DFT results

marcasite-type RuP2 (Pnnm) by r²SCAN+D3 → average volume per atom 14.4 Å³/atom [observed: volume 14.42 Å³/atom (diffraction)]
indium monoarsenide (InAs) by RPBE → rigidity modulus μ of the isotropic aggregate 24.5 GPa, isotropic modulus of elasticity E 61.9 GPa, Poisson's ratio of a randomly oriented polycrystal 0.263, elastic stiffness c11 65.4 GPa, elastic stiffness c12 32.6 GPa, elastic stiffness c13 32.6 GPa [observed: shear modulus 28 GPa, Young's modulus 74 GPa, Poisson's ratio 0.28 (polycrystal), C11 83.29 GPa (zincblende, 298 K, n-type, ultrasound), C12 45.26 GPa]
C14 Laves phase Cr₂Ti by BEEF-vdW → elastic stiffness c33 290 GPa, elastic stiffness c44 56.3 GPa, elastic stiffness c66 86.2 GPa
cadmium thioindate (CdIn₂S₄) (Fd3̄m, no. 227) by optB86b-vdW → average volume per atom 23.3 Å³/atom [observed: volume 22.48 Å³/atom (diffraction)]
σ-Ta2Al (P42/mnm), on the r2SCAN structure by RPA → cohesive energy per atom 6.71 eV atom⁻¹
zinc-blende BP (F-43m), on the r2SCAN structure by CAM-B3LYP → calculated VBM–CBM gap 4.90 eV [observed: band gap 2.0 eV (zinc blende)]
V₂Ba₂Te₂O₁₁ (P2₁/m, no. 11) by revPBE+D3 → lattice parameter a 7.512 Å, b-axis lattice constant 7.715 Å, cell length c 9.623 Å, angle between the a and c axes 93.82 deg
Na2ZnGe2S6 (Cc) by PBEsol → formation energy from the elements -0.72 eV atom⁻¹